With r2SCAN, we obtain for RbLiFe2O4 (space group P6322) a volume of 15.6 Å³ per atom.

With r2SCAN, we obtain for WI2Cl2 (space group Cmmm) a volume of 31.5 Å³ per atom.

Calculations on YScO3 (space group Ibca) with r2SCAN yield a volume of 13.4 Å³ per atom.

Calculations on LiLaBi2 (space group P4/nmm) with r2SCAN+rVV10 yield a volume of 28.2 Å³ per atom.

Calculations on Ba2Pd2Pb (space group P4/mbm) with r2SCAN yield a volume of 28.9 Å³ per atom.

With PBE, we obtain for RbCuZrSe3 (space group Cmcm) a volume of 26.2 Å³ per atom.

Calculations on cobalt(II) fluoride (space group P$\bar{3}$m1) with r2SCAN+U yield a volume of 11.6 Å³ per atom. As measured, CoF2 (P42/mnm) has a volume of 11.68 Å³/atom (diffraction).

With r2SCAN, we obtain for LiEuAlF6 (space group P-31c) a volume of 12.8 Å³ per atom.

Calculations on tantalum diphosphide (space group Cmc2$_{1}$) with r2SCAN yield a volume of 16.1 Å³ per atom.

With HSEsol, we obtain for HfIBr$_{2}$ (space group C2/m) a volume of 32.9 Å³ per atom.

With r2SCAN, we obtain for Li3CrH5 (space group Cm) a volume of 9.0 Å³ per atom.

Calculations on AgMoF$_{8}$ (space group P2$_{1}$) with r2SCAN+U yield a volume of 16.6 Å³ per atom.

With r2SCAN+D4, we obtain for Hg$_{4}$O$_{2}$BrF (space group C2) a volume of 20.1 Å³ per atom.

With PBE0, we obtain for RbTl$_{4}$F$_{5}$ (space group I4/m) a volume of 22.7 Å³ per atom.

With r2SCAN, we obtain for BeSiO$_{3}$ (space group P4$_{1}$22) a volume of 11.7 Å³ per atom.

Calculations on ScCo2Ge2 (space group I4/mmm) with r2SCAN yield a volume of 14.5 Å³ per atom.

With PBEsol, we obtain for iron chromium sulfide (space group Fd$\bar{3}$m) a volume of 16.3 Å³ per atom. When it is measured, the volume is 17.85 Å³/atom (diffraction).

With r2SCAN, we obtain for Mg$_{2}$TaN$_{3}$ (space group Cmc2$_{1}$) a volume of 13.2 Å³ per atom.

Calculations on SrMg(SO$_{4}$)$_{2}$ (space group C2/m) with PBE yield a volume of 13.7 Å³ per atom.

Calculations on cadmium carbonate (space group Pnma) with r2SCAN yield a volume of 11.8 Å³ per atom. When CdCO3 (R-3c) is measured, the volume is 11.39 Å³/atom (diffraction).

With r2SCAN, we obtain for Ba2SrCu3O6 (space group C2/m) a volume of 14.9 Å³ per atom.

With LDA, we obtain for EuIrGaSn (space group Cmc2$_{1}$) a volume of 20.0 Å³ per atom.

With r2SCAN+U, we obtain for Cs$_{9}$Cr$_{5}$O$_{12}$Cl$_{12}$ (space group I4/m) a volume of 29.2 Å³ per atom.

With r2SCAN, we obtain for NaZrAu$_{2}$Sn$_{2}$ (space group I$\bar{4}$2d) a volume of 23.2 Å³ per atom.

With r2SCAN+rVV10, we obtain for KOsO2F2 (space group P4/mbm) a volume of 14.5 Å³ per atom.

Calculations on NiOs$_{3}$Si$_{4}$ (space group R3) with r2SCAN yield a volume of 12.8 Å³ per atom.

With r2SCAN+rVV10, we obtain for Ruddlesden-Popper Sr$_{3}$Mn$_{2}$O$_{7}$ a volume of 11.9 Å³ per atom.

With r2SCAN, we obtain for CuCr2O4(SO4)2 (space group P-1) a volume of 12.8 Å³ per atom.

Calculations on UCuSn (space group P6$_{3}$/mmc) with r2SCAN yield a volume of 22.7 Å³ per atom.

With r2SCAN, we obtain for RbMnCrS$_{2}$ (space group Cccm) a volume of 22.2 Å³ per atom.

With r2SCAN+rVV10, we obtain for ReCl4 (space group I4/mmm) a volume of 23.1 Å³ per atom.

With PBE, we obtain for monoclinic LiYO$_{2}$ (space group P2$_{1}$/c) a volume of 13.2 Å³ per atom. As measured, it has a volume of 12.87 Å³/atom (diffraction).